Simulation summary

According to PBEsol, ordered Zr0.75Hf0.25O2 (P-4m2, tetragonal) (+2.25% biaxial strain in the (001) plane) (remark: doubtful) has a lowest optical phonon at the zone centre (negative if imaginary) of -58.53 cm⁻¹.

At the optB88-vdW level, MgAg2 (Cmcm, orthorhombic) shows a volume of 18.4 Å³/atom.

According to PBEsol, CsCu3S2 (C2/m, monoclinic) has a lowest optical phonon at the zone centre (negative if imaginary) of 29.44 cm⁻¹.

At the PBEsol level, B2 CoAl (Pm-3m) (+2% biaxial strain in the (001) plane) shows a volume of 11.6 Å³/atom.

At the PBEsol level, ZB InP (+2% biaxial strain in the (001) plane) shows an energy relative to the unstrained cell of 5.014 meV/atom and a mean in-plane stress, positive in tension of 1.689 GPa.

At the LDA level, ordered Mg0.375Hg0.625Se0.25Te0.75 (R3m, rhombohedral) shows a volume of 31.4 Å³/atom.

At the PBE level, LuYIn2 (Fm-3m, cubic) shows a density of 7.877 g/cm³, a mean distance to the nearest neighbour of 3.233 Å, a lattice constant a of 7.466 Å and a mean distance from the Y site to its 8 nearest neighbours of 3.233 Å.

According to PBEsol, ThPb (Pm-3m, cubic) has a volume of 29.2 Å³/atom. Measurements on ThPb (I41/amd) find a volume of 29.15 Å³/atom (diffraction).

At the PBE+D3(BJ) level, LiHg (P-6m2, hexagonal) shows a volume of 19.1 Å³/atom. In the lab, LiHg (Pm-3m) shows a volume of 17.76 Å³/atom (diffraction).

According to revPBE, a 2D sheet of ZrSnSe4 has a density of states within about 0.2 eV of the Fermi level of 0.191 states/eV per atom.

According to r2SCAN, a sheet of MoSeTe (+1.2% biaxial strain in its plane) has a hole mass (harmonic mean over directions) of 0.584 m_e, an energy relative to the unstrained cell of 3.388 meV/atom and a mean in-plane stress, positive in tension of 1.410 N/m.

According to PBEsol, 211 MAX phase Zr2CAl has a density of 5.405 g/cm³, a mean distance to the nearest neighbour of 2.467 Å, a lattice constant a of 3.290 Å, a lattice constant c of 14.52 Å and a mean distance from the Al site to its 12 nearest neighbours of 3.166 Å. Measurements on Zr2CAl (P63/mmc) find a density of 5.3 g/cm³ (theoretical density from lattice parameters) and a = 3.324, c = 14.571 Å (polycrystal, XRD).

According to PBEsol, a 2D sheet of Hf2TiS6 (+0.5% biaxial strain in its plane) has a calculated smallest direct gap of 0.561 eV.

According to PBE+D3, fluorite CdF2 (+1.6% biaxial strain in the (111) plane) has a calculated smallest direct gap of 3.359 eV. Experimentally, unstrained CdF2 (Fm-3m) has a smallest direct gap of 8.4 eV.

According to PBEsol, MnAuZn2 (P4/mmm) has a magnetic moment of 0.66 μB/atom.

According to PBE, Cs2InBiBrCl5 (I4mm) (-2.25% uniaxial strain along [001]) has a mean transverse strain of 0.215 %.